Calculated properties

1. Na4(SeO4)2·3H2O [No. 43]: r²SCAN first-order pressure coefficient of the electronic gap 51.3 meV/GPa, calculated bandgap volume deformation potential α_V -1.70 eV, calculated direct-gap volume deformation potential a_V -1.68 eV, incompressibility K 33.2 GPa
2. Bi4MnSe7 [No. 12]: r²SCAN+rVV10 first-order pressure coefficient of the electronic gap -24.8 meV/GPa, calculated bandgap volume deformation potential α_V 0.98 eV, calculated direct-gap volume deformation potential a_V 0.72 eV, logarithmic volume derivative of the magnetic moment 0.08, incompressibility K 39.8 GPa
3. La4Ti3O8S4 [C2]: r²SCAN first-order pressure coefficient of the electronic gap -54.7 meV/GPa, calculated bandgap volume deformation potential α_V 5.08 eV, calculated direct-gap volume deformation potential a_V 5.28 eV, incompressibility K 92.8 GPa
4. LiInSiO4 [Pnma]: r²SCAN first-order pressure coefficient of the electronic gap 55.1 meV/GPa, calculated bandgap volume deformation potential α_V -6.19 eV, calculated direct-gap volume deformation potential a_V -6.26 eV, incompressibility K 112 GPa
5. SrGeO3 [P21/c]: r²SCAN first-order pressure coefficient of the electronic gap 55.3 meV/GPa, calculated bandgap volume deformation potential α_V -3.37 eV, calculated direct-gap volume deformation potential a_V -3.37 eV, incompressibility K 60.9 GPa [experiment: SrGeO3 (Pm-3m): bulk modulus 194 GPa (powder X-ray diffraction in a diamond anvil cell)]
6. PdGeF6 [No. 163]: r²SCAN first-order pressure coefficient of the electronic gap 21.6 meV/GPa, calculated bandgap volume deformation potential α_V -1.11 eV, calculated direct-gap volume deformation potential a_V -1.43 eV, logarithmic volume derivative of the magnetic moment -0.06, incompressibility K 51.5 GPa
7. NbP2S8 [No. 118]: r²SCAN first-order pressure coefficient of the electronic gap -148 meV/GPa, calculated bandgap volume deformation potential α_V 1.67 eV, calculated direct-gap volume deformation potential a_V 1.70 eV, incompressibility K 11.3 GPa
8. Cu2MnGeSe4 [I-42m]: r²SCAN first-order pressure coefficient of the electronic gap 43.5 meV/GPa, calculated bandgap volume deformation potential α_V -2.81 eV, calculated direct-gap volume deformation potential a_V -2.81 eV, logarithmic volume derivative of the magnetic moment 0.10, incompressibility K 64.6 GPa
9. S [No. 154]: r²SCAN+rVV10 first-order pressure coefficient of the electronic gap -154 meV/GPa, calculated bandgap volume deformation potential α_V 1.99 eV, calculated direct-gap volume deformation potential a_V 2.05 eV, incompressibility K 12.9 GPa [experiment: S (amorphous, glassy): bulk modulus 7.9 GPa (273 K); S (orthorhombic, Fddd): pressure slope of the gap -74 meV/GPa (298 K, indirect gap, up to 25 GPa, optical absorption)]
10. Ca2MgWO6 [No. 12]: r²SCAN first-order pressure coefficient of the electronic gap 12.0 meV/GPa, calculated bandgap volume deformation potential α_V -1.78 eV, calculated direct-gap volume deformation potential a_V -1.78 eV, incompressibility K 148 GPa
11. Lu2Mo4O15 [No. 14]: r²SCAN first-order pressure coefficient of the electronic gap 4.3 meV/GPa, calculated bandgap volume deformation potential α_V -0.21 eV, incompressibility K 48.0 GPa
12. struvite-type KMgAsO4·6H2O: r²SCAN+rVV10 first-order pressure coefficient of the electronic gap 92.8 meV/GPa, calculated bandgap volume deformation potential α_V -3.79 eV, calculated direct-gap volume deformation potential a_V -4.60 eV, incompressibility K 40.8 GPa
13. Sr2BiFeO6 [No. 14]: r²SCAN+U first-order pressure coefficient of the electronic gap 7.1 meV/GPa, calculated bandgap volume deformation potential α_V -1.03 eV, calculated direct-gap volume deformation potential a_V -3.10 eV, logarithmic volume derivative of the magnetic moment 0.02, incompressibility K 146 GPa
14. SrScF5 [No. 71]: r²SCAN first-order pressure coefficient of the electronic gap 56.3 meV/GPa, calculated bandgap volume deformation potential α_V -3.64 eV, calculated direct-gap volume deformation potential a_V -3.64 eV, incompressibility K 64.7 GPa
15. NH4Li2Be2F7 [No. 62]: r²SCAN first-order pressure coefficient of the electronic gap 199 meV/GPa, calculated bandgap volume deformation potential α_V -5.56 eV, calculated direct-gap volume deformation potential a_V -5.60 eV, incompressibility K 27.9 GPa
16. LuCuO2 [No. 194]: r²SCAN first-order pressure coefficient of the electronic gap 22.1 meV/GPa, calculated bandgap volume deformation potential α_V -2.91 eV, calculated direct-gap volume deformation potential a_V -3.07 eV, incompressibility K 131 GPa